When scheelite-type ScVO4 [I41/a] is calculated with PET-OMAD-S (machine-learned potential), the cell volume per atom is 10.3 Å³ per atom. In the lab, ScVO4 (I41/amd) shows a volume of 11.79 Å³/atom (296 K, diffraction).

When Ti2Te [P63/mmc] is calculated with SCAN, the cell volume per atom is 19.8 Å³ per atom.

When AuPt [P4/nmm] is calculated with MACE-MPA-0 (machine-learned potential), the cell volume per atom is 16.8 Å³ per atom.

When Ag$_2$RhZr [I4/mmm] is calculated with DFT-LDA, the cell volume per atom is 16.1 Å³ per atom.

We ran r²SCAN+rVV10 on Ni$_3$O$_2$Se$_4$ [R3] and found that its cell volume per atom is 16.5 Å³ per atom.

We ran MS1 on Co$_2$InTi [Fm$\bar{3}$m] (remark: doubtful) and found that its cell volume per atom is 14.0 Å³ per atom.

When Y5SbP4 [Immm] is calculated with GGA-PBEsol, the cell volume per atom is 23.3 Å³ per atom.

We ran GGA-PBEsol on AlGeO$_3$ [P$\bar{3}$1m] and found that its cell volume per atom is 11.7 Å³ per atom.